{"compound": "orthorhombic CaTa2O6", "expt.": "volume 12.41 Å³/atom (diffraction)", "method": "revPBE", "atomic volume [Å³ per atom]": 13.0}
{"compound": "tremolite (Ca2Mg5Si8O22(OH)2)", "expt.": "volume 11.03 Å³/atom (diffraction)", "method": "DFT-LDA", "atomic volume [Å³ per atom]": 10.7}
{"compound": "CaZn2P2", "space_group": "#164", "expt.": "volume 19.31 Å³/atom (diffraction)", "method": "r²SCAN", "atomic volume [Å³ per atom]": 19.0}
{"compound": "NdB6", "space_group": "#221", "expt.": "volume 10.05 Å³/atom (diffraction)", "method": "BLYP", "atomic volume [Å³ per atom]": 10.3}
{"compound": "Sr2SnS3F2", "space_group": "Pnma", "expt.": "volume 20.79 Å³/atom (diffraction)", "method": "r2SCAN0", "atomic volume [Å³ per atom]": 20.9}
{"compound": "BaHgS2", "space_group": "#26", "expt.": "volume 27.86 Å³/atom (296 K, diffraction)", "method": "MS2", "atomic volume [Å³ per atom]": 28.1}
{"compound": "Zr5Ge3", "space_group": "P63/mcm", "method": "HSE", "atomic volume [Å³ per atom]": 19.7}
{"compound": "α-NaVO3", "space_group": "#15", "expt.": "NaVO3 (Cc): volume 13.74 Å³/atom (diffraction)", "method": "GGA-PBE", "atomic volume [Å³ per atom]": 14.9}
{"compound": "TlBiS2", "space_group": "#166", "expt.": "volume 26.59 Å³/atom (295 K, diffraction)", "method": "RPBE", "atomic volume [Å³ per atom]": 29.2}
{"compound": "SrSeO4", "space_group": "#14", "expt.": "volume 14.52 Å³/atom (diffraction)", "method": "HSE06+D3", "atomic volume [Å³ per atom]": 14.2}
{"compound": "KBO2", "space_group": "R-3c", "expt.": "volume 14.37 Å³/atom (diffraction)", "method": "GGA-PBEsol", "atomic volume [Å³ per atom]": 14.1}
{"compound": "double perovskite Ca3WO6", "expt.": "volume 12.91 Å³/atom (diffraction)", "method": "PET-OMATPES (a learned potential that was trained on r2SCAN), at its own relaxed structure and not DFT's", "atomic volume [Å³ per atom]": 12.9}
{"compound": "L21 Ru2TiSn", "method": "r2SCAN0", "atomic volume [Å³ per atom]": 14.9}
{"compound": "Mg7Si4O14(OH)2", "space_group": "#5", "expt.": "Mg7Si4O14(OH)2 (Pmma): volume 9.28 Å³/atom (diffraction)", "method": "r2SCAN+D4", "atomic volume [Å³ per atom]": 9.2}
{"compound": "cubic CoSe2", "expt.": "volume 16.76 Å³/atom (diffraction)", "method": "r2SCAN+D4", "atomic volume [Å³ per atom]": 16.7}
{"compound": "Li3N", "space_group": "#191", "expt.": "volume 11.36 Å³/atom (diffraction)", "method": "vdW-DF-cx", "atomic volume [Å³ per atom]": 11.2}
{"compound": "C15 YbAl2", "method": "rev-vdW-DF2", "atomic volume [Å³ per atom]": 20.0}
{"compound": "spinel Yb2CdS4", "expt.": "volume 24.24 Å³/atom (diffraction)", "method": "HSE", "atomic volume [Å³ per atom]": 24.6}
{"compound": "chalcopyrite CdGeAs2", "space_group": "#122", "method": "AM05", "atomic volume [Å³ per atom]": 25.1}
{"compound": "NbF5", "space_group": "#12", "expt.": "volume 14.72 Å³/atom (diffraction)", "method": "PBE0", "remark": "it relaxed far from the starting structure", "atomic volume [Å³ per atom]": 19.2}
{"compound": "rock-salt TaN", "expt.": "TaN (P6/mmm): volume 11.28 Å³/atom (diffraction)", "method": "GGA-PBE", "atomic volume [Å³ per atom]": 10.8}
{"compound": "LuCoC2", "space_group": "#38", "method": "HSEsol", "atomic volume [Å³ per atom]": 11.0}
{"compound": "Tl2Te3", "space_group": "Cc", "expt.": "volume 32.91 Å³/atom (diffraction)", "method": "AM05", "atomic volume [Å³ per atom]": 34.5}
{"compound": "cubic La2O3", "space_group": "Ia-3", "expt.": "volume 18.62 Å³/atom (diffraction)", "method": "PET-OMATPES (a learned potential that was trained on r2SCAN), at its own relaxed structure and not DFT's", "atomic volume [Å³ per atom]": 18.3}
{"compound": "D022 NbAl3", "method": "AM05", "atomic volume [Å³ per atom]": 15.6}
{"compound": "monoclinic Ga2Se3", "expt.": "volume 24.56 Å³/atom (diffraction)", "method": "GGA-PBE", "atomic volume [Å³ per atom]": 26.2}
{"compound": "rutile-type MnF2", "expt.": "volume 13.11 Å³/atom (diffraction)", "method": "GGA-PBEsol", "atomic volume [Å³ per atom]": 12.9}
{"compound": "FeOCl", "space_group": "#59", "expt.": "volume 16.47 Å³/atom (diffraction)", "method": "GGA-PBE", "atomic volume [Å³ per atom]": 18.4}
{"compound": "Ce3Pd3Bi4", "space_group": "#220", "method": "BLYP", "atomic volume [Å³ per atom]": 27.6}
{"compound": "D019 YAl3", "space_group": "P63/mmc", "method": "optB86b-vdW", "atomic volume [Å³ per atom]": 19.5}
{"compound": "ZnSeO3", "space_group": "Pbca", "expt.": "volume 13.40 Å³/atom (diffraction)", "method": "r²SCAN", "atomic volume [Å³ per atom]": 13.5}
{"compound": "red lead (Pb3O4)", "expt.": "volume 18.20 Å³/atom (293 K, diffraction)", "method": "r²SCAN", "atomic volume [Å³ per atom]": 18.9}